Simulation summary

Crystal  Symmetry  Case  Functional  Remark  Result  expt.
W$_{2}$Ru$_{5}$  R-3m  biaxially strained by +1.2% in the (0001) plane  hybrid DFT (HSE06)  -  calculated E$_{gap}$ 0.00 eV  -
TiPt$_{2}$Al$_{5}$  P2/m  -  EAM (force field)  without LO-TO splitting  highest Γ-point phonon frequency 333 1/cm  -
CsNa$_{2}$Sb  Fm-3m  -  DFT (PBEsol)  -  V/N 31.9 A^3/atom  -
Ca$_{2}$GeO$_{4}$ (dicalcium germanate)  I4/mmm  P = 16 GPa  DFT (r2SCAN)  -  V/N 10.8 A^3/atom  Ca2GeO4 (Pnma) at ambient pressure: volume 14.46 Å³/atom (295 K, diffraction)
V$_{2}$TiReS$_{8}$  Pmm2  -  DFT (r2SCAN)  -  net magnetic moment μ 0.10 μB/atom  -
Ni$_{2}$Pd$_{4}$Au$_{3}$In$_{3}$  P3m1  at the lattice parameters of Ni$_{2}$Pd$_{4}$Cu$_{3}$In$_{3}$  DFT (PBEsol)  -  near-Fermi-level density of states (DOS, window half-width ≈ 0.4 eV) 0.501 states/eV per atom  -
ordered Cs$_{0.5}$Rb$_{0.5}$H  P4/mmm  biaxially strained by +2.4% in the (110) plane  GW (G0W0 from PBE)  -  calculated E$_{gap}$ 4.36 eV  -
Co$_{3}$Ge  Cmcm  AFM, alternating (001) planes  DFT (PBEsol)  -  V/N 10.8 A^3/atom  -
ordered AgCd$_{0.5}$Zn$_{1.5}$GaS$_{4}$  P1  P = 4 GPa  revTPSS  -  calculated E$_{gap}$ 1.76 eV  -
Li2LuMnSe4  P2/m  -  MGGAC  -  calculated E$_{gap}$ 0.00 eV  -
SnSbSe$_{2}$  P2$_{1}$/m  biaxially strained by -1% in the (001) plane  DFT (PBEsol)  -  near-Fermi-level density of states (DOS, window half-width ≈ 0.2 eV) 0.193 states/eV per atom; strain energy 0.775 meV per atom; average in-plane normal stress (+ tensile, − compressive) -0.394 GPa  -
Mg$_{2}$ScPd$_{9}$  R-3m  -  PET-OMat-S (machine-learned potential)  -  V/N 17.4 A^3/atom  -
HfPd$_{2}$Cu  Pmmn  -  PET-MAD-S 1.6 (machine-learned potential)  -  heat of formation -0.64 eV/atom  -
Pb$_{4}$SnSTe$_{4}$  R-3m  -  DFT (PBEsol)  -  V/N 31.3 A^3/atom  -
KBa$_{2}$O$_{6}$Br  Fm-3m  -  DFT-LDA  -  ν (Hill average) 0.282; longitudinal sound velocity v$_{l}$ (polycrystalline) 5.369 km/s; polycrystalline shear wave velocity 2.957 km/s; Debye temperature (elastic) 404.0 K  -
ordered In$_{0.25}$Ga$_{0.75}$P$_{0.25}$As$_{0.75}$  Pmm2  -  SCAN  -  calculated minimum direct band gap 0.556 eV  -
C$_{8}$H$_{20}$AsLiO$_{4}$  C2/c  P = 9 GPa  PBEsol+D3(BJ)  -  largest on-site spin moment 0.721 Bohr magnetons  -
Ca$_{4}$FeNi$_{2}$C$_{5}$  C2/m  biaxially strained by -3% in the (001) plane  MACE-MPA-0 (machine-learned potential)  not the ground state  strain energy 9.273 meV per atom; average in-plane normal stress (+ tensile, − compressive) -3.291 GPa  -
CrPt$_{4}$  P-1  -  DFT (PBEsol)  -  a-axis lattice constant 3.859 Å; lattice constant b 4.738 Å; cell length c 4.742 Å; volumetric mass density 19.10 g/cc; mean nearest-neighbour distance 2.708 Å  -
GeClF$_{3}$  Cmc2$_{1}$  P = 4 GPa  DFT-LDA  -  calculated E$_{gap}$ 3.86 eV  -
LaVMnP2  I-4m2  -  rVV10  doubtful; without LO-TO splitting  highest Γ-point phonon frequency 365 1/cm  -
BaPbTi$_{2}$O$_{6}$  Pmm2  at the lattice parameters of BaPbSn$_{2}$O$_{6}$  DFT (PBEsol)  doubtful  effective mass of electrons 0.82 m_0  -
ordered HgSe$_{0.75}$Te$_{0.25}$  R3m  biaxially strained by +1% in the (0001) plane  DFT (PBEsol)  -  V/N 30.7 A^3/atom  -
KScS$_{2}$  C2  -  r2SCAN0  -  calculated minimum direct band gap 4.743 eV  -
ZnSe (zinc monoselenide)  P6$_{3}$/mmc  -  r2SCAN+D3(BJ)  -  near-Fermi-level density of states (DOS, window half-width ≈ 0.2 eV) 0.077 states/eV per atom; energy relative to the R-3m phase 147.0 meV per atom  -
Zn$_{4}$InPbSi$_{2}$As$_{8}$  Amm2  ε_[010] = -1%, uniaxial  SevenNet-l3i5 (machine-learned potential)  -  V/N 24.5 A^3/atom  -
Mg$_{2}$Y$_{2}$O$_{5}$  P6$_{3}$/mmc  -  MACE-MPA-0 (machine-learned potential)  -  heat of formation -3.12 eV/atom  -
BeCu$_{2}$GeO$_{4}$  I-4  -  DFT-LDA  -  near-Fermi-level density of states (DOS, window half-width ≈ 0.2 eV) 0.562 states/eV per atom  -
Sr$_{2}$Ca$_{2}$Sb$_{2}$Se  I4/mmm  -  GLLB-SC  -  calculated minimum direct band gap 2.290 eV  -
SnZnSSe  P3m1  under biaxial strain of +3% in the (0001) plane, other dimensions fixed  r2SCAN+rVV10  -  direction-averaged hole mass m$_{h}$ (harmonic mean) 0.490 m_0; strain energy 16.45 meV per atom; average in-plane normal stress (+ tensile, − compressive) 3.361 GPa  -
ordered Ba$_{1.5}$Sr$_{0.5}$MnO$_{3}$  C2  at the lattice parameters of Ba$_{3}$SrCu$_{2}$O$_{6}$  DFT (PBEsol)  -  net magnetic moment μ 0.58 μB/atom  -
SrCu$_{2}$GeSe$_{4}$  I-42m  -  SevenNet-l3i5 (machine-learned potential)  -  K$_{0}$ 40 GPa  -